DFT results

formula, symmetry, case, functional, remark, highest Γ-point phonon frequency [cm⁻¹], experiment
CdBiO2I, "I4mm, No. 107", -, r²SCAN, without LO-TO splitting, 449, -
BiSb3STe5, Pm, "+2.4% uniaxial strain along [001], other dimensions held", rVV10, "doubtful: differences from other cells or methods may come from unequal k-meshes, smearings or other settings; without LO-TO splitting", 164, -
BaLa2Zn2, "Cmmm, No. 65", on the lattice of BaCa2Zn2, PET-OMat-S (machine-learned potential), without LO-TO splitting, 165, -
ZrAuGa, F-43m, -, PET-OMat-S (machine-learned potential), without LO-TO splitting, 188, -
ZnSiN2, I-42d, -, PET-OMat-S (machine-learned potential), without LO-TO splitting, 864, -
Sc3Ni2Zn, P4/mmm, -1.2% biaxial strain in the (100) plane, HSE06, without LO-TO splitting, 277, -
TaRhFe, "P6_3/mmc, No. 194", -, PBEsol, without LO-TO splitting, 279, -
RbKSb2F8, "C2, No. 5", -, PET-MAD-S 1.6 (machine-learned potential), without LO-TO splitting, 552, -
LaScGa2, "P4/mmm, No. 123", -, BEEF-vdW, without LO-TO splitting, 194, -
ZrTiS4, "P2/m, No. 10", -, HSE06+D3(BJ), without LO-TO splitting, 377, -
cubic perovskite barium zirconate, -, +2% uniaxial strain along [001], r²SCAN, without LO-TO splitting, 499, "unstrained BaZrO3 (cubic perovskite, Pm-3m): highest zone-centre phonon 516 cm⁻¹ (single crystal, infrared reflectivity with Kramers-Kronig analysis)"
BaPdZnIn, "R3m, No. 160", -, HSEsol, without LO-TO splitting, 182, -
In3Ga2P3Sb2, R3m, +3% uniaxial strain along [1-100], PET-OMat-S+D3(BJ) (machine-learned potential), without LO-TO splitting, 345, -
B3P2Sb, P3m1, -1% biaxial strain in the (0001) plane, r²SCAN, without LO-TO splitting, 810, -
Zr2As, "I4/mmm, No. 139", +2% uniaxial strain along [001], PET-OMAD-S (machine-learned potential), without LO-TO splitting, 282, -
manganese, "R-3m, No. 166", "+2% biaxial strain in the (0001) plane, other dimensions held", HSE06, without LO-TO splitting, 278, -
Sr4Te3, "R-3m, No. 166", -2% uniaxial strain along [11-20], r²SCAN, without LO-TO splitting, 153, -
BiInSb2S6, R3m, -, r2SCAN+D3(BJ), without LO-TO splitting, 289, -
indium niobate, "P2/c, No. 13", at 8 GPa, PBEsol, without LO-TO splitting, 826, "InNbO4 (P2/c) at ambient pressure: highest zone-centre phonon 817 cm⁻¹ (powder, Raman spectroscopy)"
Mg2SnGeAs4, "I-4, No. 82", -, PBEsol, without LO-TO splitting, 291, -
CuSc3P2Te2, "P-4m2, No. 115", -, PBEsol, without LO-TO splitting, 389, -
Li3MoO3F3, R3, at 6 GPa, r2SCAN+D3(BJ)-ATM, without LO-TO splitting, 961, -
ZrFeRhGa, "F-43m, No. 216", at 3 GPa, PET-OMAD-S (machine-learned potential), without LO-TO splitting, 231, -
CuAg, "Pmmn, No. 59", -, PET-OMAD-S (machine-learned potential), without LO-TO splitting, 213, -